Simulation summary

| crystal | space group | system | method | remark | result | experiment |
|---|---|---|---|---|---|---|
| hafnium tin sulfide (HfSn₄S₁₀) | #164 | - | LDA | doubtful: it includes the strain energy of another functional's geometry | formation energy from the elements -0.7 eV/atom | - |
| sodium lanthanum titanate | #38 | - | rSCAN | doubtful | average volume per atom 12 Å³ per atom | - |
| wurtzite mercury selenide | #186 | - | PET-OMAD-S (machine-learned potential) | - | elastic stiffness constant C44 11.06 GPa; Hill-averaged Poisson ratio 0.382; speed of sound (longitudinal, polycrystalline) 2.869 km/s; polycrystalline shear wave velocity 1.253 km/s; ΘD (elastic) 137.4 K | HgSe (F-43m): Poisson's ratio 0.361 (isotropic average of measured elastic constants); HgSe (zinc blende, F-43m): Debye temperature 152 K (from elastic constants) |
| molybdenum manganese nitride (MoMnN) | #43 | - | PBE | - | calculated density 8.256 g/cm³; ⟨dNN⟩ 2.051 Å | - |
| α-gallium fluoride | - | - | LDA | - | ω_max(Γ) of the simulation cell 623.7 1/cm | - |
| lithium tin tungsten telluride (Li₂SnWTe₆) | #146 | - | PBEsol | - | calculated density 6.209 g/cm³; ⟨dNN⟩ 2.739 Å; cell parameter a 6.925 Å; lattice parameter c 20.90 Å; first-shell ⟨d⟩ at the Te site 2.802 Å | - |
| BiOBr | P4/nmm | on the lattice of BiOCl | PBE+D3(BJ) | doubtful | hole effective mass mh* harmonically averaged over directions 0.970 m0 | - |
| BeCd₃S₂Se₂ | #156 | +1% biaxial strain in the (11-20) plane | PW91 | - | hole effective mass mh* harmonically averaged over directions 0.354 m0 | - |
| cadmium cobalt oxide (CdCoO₂) | #115 | - | PET-OMat-S (machine-learned potential) | not the ground state | elastic stiffness constant C44 33.44 GPa; Hill-averaged Poisson ratio 0.398; speed of sound (longitudinal, polycrystalline) 4.901 km/s; polycrystalline shear wave velocity 2.015 km/s; ΘD (elastic) 278.7 K | - |
| Ni-Ga compound NiGa₄ | #139 | - | PBEsol | - | D(E) averaged from about 0.4 eV below to about 0.4 eV above EF 0.419 states/eV per atom | - |
| SiGe | #9 | - | PBE | - | average volume per atom 22 Å³ per atom | - |
| SiGe₂C | #115 | +1.5% uniaxial strain along [100], other dimensions held | GFN1-xTB (tight binding) | - | calculated band gap Eg 0.0 eV | - |
| CdBe4S3Se2 | R3m | - | PBEsol | - | lowest optical phonon frequency at Γ (imaginary shown as negative) 46.76 1/cm; mean high-frequency relative permittivity 5.975; directionally averaged long-wavelength refractive index 2.444; optical anisotropy Δn (ne − no) 0.090 | - |
| lanthanum indium iron oxide (La₂InFeO₆) | #148 | - | PBEsol | - | formation energy from the elements -2.5 eV/atom | - |
| Al2B2N3P | Amm2 | - | PBEsol | - | formation energy from the elements -0.5 eV/atom | - |
| tetragonal cesium superoxide | - | at 2 GPa | PBEsol | - | D(E) averaged from about 0.2 eV below to about 0.2 eV above EF 1.998 states/eV per atom; average band velocity magnitude at EF 1.097 10⁵ m/s | - |
| GeSi₂O₆ | #5 | +2.4% uniaxial strain along [100], other dimensions held | MACE-MPA-0 (machine-learned potential) | - | energy difference ΔE with respect to the unstrained lattice 1.986 meV/atom; σ_uniaxial (tensile > 0) 1.929 GPa | - |
| Cu-Ni-Sn compound Cu₂NiSn | #216 | at 15 GPa | PBE | - | D(E) averaged from about 0.2 eV below to about 0.2 eV above EF 0.352 states/eV per atom; average band velocity magnitude at EF 9.013 10⁵ m/s | - |
| silver antimony sulfide | #160 | - | r2SCAN | - | calculated band gap Eg 0.7 eV | AgSbS2 (phase not stated): band gap 1.72 eV |
| TaVCSi | #160 | - | PET-OMAD-S (machine-learned potential) | - | lowest optical phonon frequency at Γ (imaginary shown as negative) 137.9 1/cm | - |
| Bi2O2Se | I4/mmm | - | PBEsol | - | calculated band gap Eg 0.4 eV | - |
| Cd4HgS5 | Imm2 | +3% biaxial strain in the (001) plane, other dimensions held | r²SCAN+rVV10 | - | hole effective mass mh* harmonically averaged over directions 0.279 m0; energy difference ΔE with respect to the unstrained lattice 17.38 meV/atom; ⟨σ∥⟩ (tension positive) 3.463 GPa | - |
| CsSrF3 | Pm-3m | - | PBEsol | - | bulk modulus 45 GPa | - |
| Co-Ni compound Co₅Ni | #10 | +0.75% biaxial strain in the (001) plane | CHGNet 0.3.0 (machine-learned potential) | - | average volume per atom 11 Å³ per atom | - |
| indium gallium oxide (InGaO₃) | #161 | +3% biaxial strain in the (0001) plane, other dimensions held | PBEsol | - | calculated band gap Eg 1.2 eV | unstrained InGaO3 (β-Ga2O3 type, C2/m): band gap 3.3 eV (approximate) |
| w-boron nitride | - | - | GW (G₀W₀@PBE) | - | calculated lowest direct bandgap 10.21 eV | BN (hexagonal (layered), P63/mmc): smallest direct gap 6.42 eV (film, 300 K, photocurrent excitation spectroscopy) |
| Ge₂SSe | - | two-dimensional crystal | HSE06@PBE | - | electron affinity χ 3.1 eV | - |
| strontium zirconium manganese oxide (Sr₂ZrMnO₆) | #123 | - | PBE | not the ground state | Voigt–Reuss–Hill shear modulus 99.28 GPa; aggregate Young's modulus Y (VRH) 246.6 GPa; elastic stiffness constant C11 297.6 GPa; elastic stiffness constant C12 112.6 GPa; elastic stiffness constant C13 82.02 GPa; elastic stiffness constant C33 287.7 GPa | - |
| Mg-Y-Au-Pb compound MgYAuPb | #216 | -1% biaxial strain in the (001) plane | PBE | - | average volume per atom 24 Å³ per atom | - |
| W₂V₂SeTe₇ | #156 | - | r2SCAN | doubtful: it includes the strain energy of another functional's geometry | formation energy from the elements -0.3 eV/atom | - |
| scandium gallium oxide (ScGa₃O₆) | #8 | - | r2SCAN | - | calculated lowest direct bandgap 3.115 eV | - |
| sodium lithium niobium oxide (NaLiNb₂O₆) | #146 | -1.5% uniaxial strain along [0001] | LDA | - | calculated band gap Eg 3.1 eV | - |